trigonal ZrSi3C2Ge2 in P3m1, No. 156 / DFT-PBE / volume 15.3 Å^3/atom
orthorhombic Sn2SbS2Cl3 in Cmc21, No. 36 / HSE06@PBE / theoretical minimum direct energy gap 1.566 eV
CdI2, two-dimensional (2D) nanosheet / DFT (LDA) / CBM depth below vacuum 4.29 eV
trigonal LaLuO3 in P3m1, No. 156, (0001) plane strained biaxially by -1.6% / DFT-HSE06 / theoretical minimum direct energy gap 5.968 eV [experimental value: unstrained LaLuO3 (perovskite, Pnma): optical gap 5.6 eV]
rhombohedral ordered InP0.8Sb0.2 in R3m, No. 160, (11-20) plane strained biaxially by -1% / DFT-PBEsol / volume 26.8 Å^3/atom
W2MoS4Se2, two-dimensional (2D) nanosheet, +2% in-plane biaxial strain / Stillinger-Weber (force field) / E_strain 10.13 meV per atom / mean normal membrane stress (tension positive) 2.647 N/m
rhombohedral BaFe2HfO6 in R3, No. 146 / DFT-PBE / ΔHf -2.20 eV/atom
trigonal Hf2ZrS6 in P-3m1, No. 164, under +4.5% shear between [11-20] and [1-100] / CHGNet 0.3.0+D3(BJ) (machine-learned potential) / E_strain 3.546 meV per atom / shear component of the stress tensor 1.176 GPa
orthorhombic AuBi2Sb2 in Aea2, No. 41, at the lattice parameters of AuSn2Sb2 / DFT-PBEsol (remark: doubtful) / electronic density of states near the Fermi level (within about 0.2 eV) 0.481 states/eV per atom
tetragonal AgAlTe2 in I-42d, No. 122 / DFT-PBE / crystal density 5.152 g/cm³ / ⟨dNN⟩ 2.699 Å / a 6.409 Å / c 12.24 Å / average distance from the Te site to its 4 nearest neighbors 2.736 Å [experimental value: a = 6.309, c = 11.85 Å (chalcopyrite, 298 K)]
tetragonal YInN2 in P4/mmm, No. 123 / DFT-PBEsol / electronic density of states near the Fermi level (within about 0.2 eV) 0.077 states/eV per atom
PbGe2SiO8 in Cmm2 / DFT-PBEsol / ΔHf -1.67 eV/atom
WTaSe2Te2 in P-6m2 / rev-vdW-DF2 / volume 23.7 Å^3/atom
Si3Se2O4 in C2 / DFT-PBE / a 5.296 Å / lattice constant b 10.44 Å / c 5.921 Å / crystal density 3.112 g/cm³ / ⟨dNN⟩ 1.776 Å / β (conventional cell) 92.99 °
monoclinic Ge4SSe2Te in Pm, No. 6, under uniaxial strain of -0.5% in the [010] direction / DFT (LDA) / hole eff. mass (directional harmonic avg.) 0.939 m_0
Ga3CeO4 in Amm2, at 15 GPa / DFT-PBE / volume 12.1 Å^3/atom
trigonal ordered Ge0.5Si0.5O2 in P321, No. 150 / PBE0 / theoretical minimum direct energy gap 6.696 eV
tetragonal KLaSn2O6 in P4/mmm, No. 123 / PBE0@PBE / theoretical minimum direct energy gap 4.446 eV
orthorhombic Pt2NiAg2Cu7 in Pmm2, No. 25, (001) plane strained biaxially by -1% / SevenNet-l3i5 (machine-learned potential) / E_strain 1.337 meV per atom / mean biaxial stress (tension positive) -1.620 GPa
CaCuSnO4 in I4mm, at 1.5 GPa / DFT-PBEsol / a 3.756 Å / c 11.43 Å / crystal density 5.896 g/cm³ / ⟨dNN⟩ 2.038 Å / shortest center-to-vertex distance in the O coordination polyhedron 1.883 Å / maximum first-shell bond length around oxygen 2.293 Å
GaP in P-6m2 / DFT-PBE / volume 18.0 Å^3/atom [experimental value: GaP (F-43m): volume 20.24 Å³/atom (diffraction)]
zinc-blende GaAs, under +3% shear between [110] and [001] / DFT (LDA) / hole eff. mass (directional harmonic avg.) 0.060 m_0 / E_strain 3.561 meV per atom / shear component of the stress tensor 1.695 GPa [experimental value: unstrained GaAs (F-43m): hole mass 0.51 m_e (300 K)]
orthorhombic TiSi2O6 in C222, No. 21 / DFT-PBEsol (remark: doubtful) / average electron effective mass 3.14 m_0
antiperovskite Fe3RhN / CHGNet 0.3.0 (machine-learned potential) / volume 11.2 Å^3/atom